Hg3AsS4Cl (P6_3mc, hexagonal)
functional: PBE+D3
volume per atom: 24 Å³/atom

double perovskite Ca3WO6
functional: BEEF-vdW
volume per atom: 13 Å³/atom
lab value: volume = 12.91 Å³/atom (diffraction)

EuMnO3 (Pnma)
functional: BEEF-vdW
volume per atom: 12 Å³/atom
lab value: volume = 11.67 Å³/atom (diffraction)

chernovite (YAsO4)
functional: r²SCAN+D3
volume per atom: 13 Å³/atom
lab value: volume = 12.40 Å³/atom (diffraction)

1T-ZrS2 (P-3m1, trigonal)
functional: r²SCAN+D4
volume per atom: 23 Å³/atom

BiPS4 (Ibca)
functional: PBE
volume per atom: 25 Å³/atom
lab value: volume = 24.13 Å³/atom (diffraction)

wulfenite (PbMoO4) (I41/a)
functional: PBEsol
volume per atom: 15 Å³/atom
lab value: volume = 14.88 Å³/atom (diffraction)

titanium bromide (TiBr2) (P-3m1, trigonal)
functional: vdW-DF-cx
volume per atom: 24 Å³/atom

Cs2AgSbCl6 double perovskite
functional: RPBE
volume per atom: 35 Å³/atom
lab value: volume = 30.32 Å³/atom (213 K, diffraction)

rhombohedral CsGeCl3 (R3m)
functional: optB88-vdW
volume per atom: 31 Å³/atom

Ni3TeO6 (R3, rhombohedral)
functional: BEEF-vdW
volume per atom: 11 Å³/atom
lab value: volume = 10.37 Å³/atom (292 K, diffraction)

rhodium silicide (Rh2Si) (Pnma, orthorhombic)
functional: r²SCAN0
volume per atom: 13 Å³/atom

Th3P4-type Nd3Te4
functional: HSEsol
volume per atom: 30 Å³/atom
lab value: volume = 29.95 Å³/atom (diffraction)

CsCl-type TlI
functional: PBE
volume per atom: 39 Å³/atom
lab value: volume = 36.99 Å³/atom (diffraction)

titanium chloride (TiCl4) (P2_1/c, monoclinic)
functional: MACE-MPA-0 (a learned potential that was trained on PBE), at its own relaxed structure and not DFT's
volume per atom: 50 Å³/atom
lab value: volume = 29.62 Å³/atom (150 K, diffraction)

1T-SnSe2 (P-3m1)
functional: vdW-DF3-opt2
volume per atom: 26 Å³/atom
lab value: volume = 25.64 Å³/atom (diffraction)

lutetium nitride (LuN) (Fm-3m, cubic)
functional: optB88-vdW
volume per atom: 13 Å³/atom
lab value: volume = 13.53 Å³/atom (diffraction)

monoclinic Cu2GeS3 (Cc, monoclinic)
functional: revPBE
volume per atom: 19 Å³/atom

SnP2S6 (R3)
functional: r²SCAN
volume per atom: 24 Å³/atom

tetragonal gamma-LiAlO2
functional: optB86b-vdW
volume per atom: 11 Å³/atom
lab value: volume = 10.43 Å³/atom (345 K, diffraction)

calcium zinc nitride (CaZn2N2) (P-3m1, trigonal)
functional: LDA
volume per atom: 12 Å³/atom

Heusler Ni2VGa
functional: HSE06+D3
volume per atom: 12 Å³/atom
lab value: volume = 12.23 Å³/atom (diffraction)

inverse spinel Fe3O4
functional: PBE+U
volume per atom: 11 Å³/atom
lab value: volume = 10.53 Å³/atom (8 K, diffraction)

TeCl4 (C2/c)
functional: rev-vdW-DF2
volume per atom: 30 Å³/atom
lab value: volume = 29.59 Å³/atom (173 K, diffraction)